First-principles data

compound & space group & case & expt. & functional & remark & result \\
\hline
CoIrSrAs$_{2}$ & P3$_{2}$21, No. 154 & - & - & GGA-PBE & - & largest spin moment on one atom 0.000 μB \\
Al$_{8}$P$_{7}$Sb & R3m, No. 160 & - & - & MACE-MPA-0 (machine-learned potential) & without LO-TO splitting & top optical phonon 453 cm⁻¹ \\
Al$_{2}$LuLaO$_{6}$ & I$\bar{4}$2m, No. 121 & - & - & r²SCAN & - & mean electron mass 0.73 electron masses \\
Cu$_{4}$PtCo$_{2}$ & R3m, No. 160 & -3.6% (0001) biaxial strain, out-of-plane dimension fixed & - & GGA-PBE & - & density of states within about 0.2 eV of the Fermi level 0.709 states/eV per atom; spin polarisation near the Fermi level -55.06 %; largest spin moment on one atom 1.612 μB \\
B$_{6}$N$_{5}$Sb & R32, No. 155 & - & - & GFN1-xTB (tight binding) & - & volume 10.7 Å³ per atom \\
Ta$_{2}$LiRbO$_{6}$ & Pmm2, No. 25 & - & - & optB88-vdW & - & volume 12.8 Å³ per atom \\
InVP₂Br₂ & P6̄m2, No. 187 & ε_[11̄00] = -1%, uniaxial & - & PBE+D3(BJ) & - & density of states within about 0.2 eV of the Fermi level 0.577 states/eV per atom; energy relative to the unstrained cell 0.405 meV/atom; uniaxial stress, positive in tension -0.540 GPa \\
Nb$_{3}$SnPb$_{2}$O$_{9}$ & P$\bar{3}$m1, No. 164 & +1.6% (0001) biaxial strain, out-of-plane dimension fixed & - & PET-OMAD-S (machine-learned potential) & - & energy relative to the unstrained cell 8.021 meV/atom; mean in-plane stress, positive in tension 5.972 GPa \\
IrPt & R-3m & - & - & r²SCAN & - & density of states within about 0.2 eV of the Fermi level 1.264 states/eV per atom; mean Fermi velocity 5.009 10⁵ m/s \\
Cu$_{3}$Pt$_{2}$Co$_{3}$ & P4mm, No. 99 & -2% equibiaxial strain in (001) & - & GGA-PBEsol & - & net moment 0.70 μB per atom \\
ScIn$_{3}$Cu$_{4}$O$_{8}$ & P2/m, No. 10 & - & - & MACE-MPA-0 (machine-learned potential) & without LO-TO splitting & top optical phonon 659 cm⁻¹ \\
Si$_{2}$N$_{2}$O & Cmc2$_{1}$, No. 36 & +1% strain applied along the [100] axis & - & HSE06 & - & theoretical smallest direct gap 6.361 eV \\
Cs2CdSe2O6 & R-3m & - & a = 5.825, c = 20.801 Å (298 K, diffraction) & GGA-PBEsol & - & lattice constant a 5.826 Å; lattice constant c 20.70 Å; density 5.176 g/cm³; mean distance to the nearest neighbour 2.045 Å \\
MoWS$_{2}$Se$_{2}$ & Pm, No. 6 & - & MoWS2Se2 (alloy, P63/mmc): optical gap 1.74 eV (nanostructure, UV-Vis absorbance) & GFN1-xTB (tight binding) & doubtful: it relaxed to a cell whose proportions differ from the given one's by over 8% & theoretical smallest direct gap 1.281 eV \\
2H-Si & - & +1.6% strain applied along the [0001] axis & - & GFN1-xTB (tight binding) & - & lowest optical phonon at the zone centre (negative if imaginary) 94.36 cm⁻¹ \\
Y$_{3}$NaS$_{3}$TeSe & P$\bar{6}$, No. 174 & - & - & GGA-PBEsol & - & volume 37.4 Å³ per atom \\
inverse Heusler CoMn$_{2}$Ge & - & +1% strain applied along the [001] axis & - & GGA-PBEsol & doubtful & volume 11.3 Å³ per atom \\
ordered In₀.₅Ga₀.₂₅Al₀.₂₅As & Pm & - & - & GGA-PBEsol & - & energy of formation -0.27 eV per atom \\
SnSe$_{2}$ & I4/m, No. 87 & - & SnSe2 (P-3m1): band gap 1.0 eV (n-type) & GGA-PBEsol & - & theoretical band gap 0.00 eV \\
Ru$_{2}$NbSr$_{3}$O$_{9}$ & Cmmm, No. 65 & +2% equibiaxial strain in (001) & - & LDA & - & net moment 0.04 μB per atom \\
ZrWS$_{4}$ & - & nanosheet & - & GGA-PBE & - & density of states within about 0.2 eV of the Fermi level 0.583 states/eV per atom \\
cubic SnRb$_{2}$Br$_{6}$ & - & +1% (110) biaxial strain, out-of-plane dimension fixed & - & HSE06@PBE & - & theoretical smallest direct gap 2.350 eV \\
AlGa$_{3}$P$_{4}$ & R3m, No. 160 & - & - & r²SCAN & - & theoretical smallest direct gap 2.189 eV \\
Al$_{5}$Ni$_{3}$CoRu & Amm2, No. 38 & - & - & LDA & doubtful: it includes the strain energy of another functional's geometry & energy of formation -0.68 eV per atom \\